DFT results

- CaPbZrTiO6 (Pm), +1% biaxial strain in the (010) plane: SCAN computed Eg^dir 3.396 eV
- Ge9Si (I-4m2), (001) biaxial strain, ε∥ = +2.4%, ε⊥ = 0: Tersoff (force field) E_strain 14.16 meV/atom, avg. in-plane stress (+ = tension) 4.013 GPa
- Zr2HfNb2N5 (R3m): DFT (PBEsol) E_f -1.7 eV per atom
- SnGeO4 (Pnc2), -3% (001) biaxial strain: r2SCAN meta-GGA electron band mass 0.24 m_e
- Ru3Ir (Pmm2): DFT (PBEsol) cell volume per atom 13 Å³/atom
- CsCl-type ZrRu: r2SCAN meta-GGA density of electronic states g(E) within roughly 0.2 eV on either side of the Fermi level 0.253 states/eV per atom
- Ge2TeSe, ultrathin sheet, εxx = +2%, other strain components zero, x ∥ shortest lattice vector: RPBE (remark: doubtful) ionization potential 4.4 eV
- zinc-blende ZnS, uniaxial ε_[111] = +1.5%, ε⊥ = 0: HSE06@PBE computed Eg^dir 3.288 eV [experimental value: unstrained ZnS (zincblende, F-43m): band gap = 3.8 eV (direct)]
- SnGe5Si2 (R3m), +0.75% (0001) biaxial strain: DFT (PBE) cell volume per atom 25 Å³/atom
- PbTe (Cmcm): r2SCAN+rVV10 cell volume per atom 34 Å³/atom [experimental value: PbTe (Fm-3m): volume = 33.36 Å³/atom (120 K, diffraction)]
- ZnSnN2 (P3m1): PET-OMat-S (machine-learned potential) cell volume per atom 14 Å³/atom
- ZrTiPd2Sn2 (P-4m2), pressurized to 2 GPa: DFT (PBE) computed Eg 0.5 eV
- Nb2Cu (P4/mmm), lattice fixed to that of Ga2Cu: PET-OMat-S (machine-learned potential) C44 51.89 GPa, Poisson's ratio νH in the Hill approximation 0.413, polycrystalline longitudinal elastic wave velocity vl 5.564 km/s, aggregate shear-wave velocity VS 2.146 km/s, Debye temperature from elastic constants 281.5 K
- wurtzite AlP (P63mc): DFT (PBE) C33 169.0 GPa, C44 37.62 GPa, Poisson's ratio νH in the Hill approximation 0.267, empirical-model Hv 6.895 GPa, polycrystalline longitudinal elastic wave velocity vl 7.891 km/s, aggregate shear-wave velocity VS 4.449 km/s [experimental value: AlP (zincblende, F-43m): Vickers hardness = 9.4 GPa]
- Mo3FeN4 (P2/m): MACE-MPA-0 (machine-learned potential) cell volume per atom 10 Å³/atom
- Sc2InAl3N6 (Amm2): DFT (PBE) calculated density 4.905 g/cc, ⟨dNN⟩ 2.059 Å, lattice parameter a 4.398 Å, b lattice parameter 4.403 Å, c 12.93 Å, mean Al-site bond distance (CN = 6) 2.156 Å
- CdSiO3 (Pmn21), pressurized to 2 GPa: r2SCAN meta-GGA cell volume per atom 12 Å³/atom [experimental value: CdSiO3 (P21/c) at ambient pressure: volume = 12.62 Å³/atom (293 K, diffraction)]
- Na5CoSO2 (P4/mmm), -0.5% (001) biaxial strain: vdW-DF-cx highest spin magnetic moment among all atomic sites 1.700 μB
- Ga3AlAs3Sb (Cm), ε_[001] = -0.8%, uniaxial: r2SCAN meta-GGA cell volume per atom 24 Å³/atom
- WZrSSe3 (P3m1): DFT (PBE) (remark: doubtful: it includes the strain energy of another functional's geometry) E_f -0.8 eV per atom
- Sr3P4 (Fdd2): r2SCAN meta-GGA E_f -1.1 eV per atom
- W2S3Se, sheet, +1% biaxial strain in its plane: PBE0@PBE computed Eg^dir 2.787 eV
- CuI-V, ε_[110] = +2%, uniaxial: GW (G0W0 from PBE) computed Eg 2.3 eV [experimental value: unstrained CuI (zincblende, F-43m): band gap = 3.1 eV]
- Hf3MoN4 (Cmmm): PW91 (remark: doubtful: it includes the strain energy of another functional's geometry) E_f -1.4 eV per atom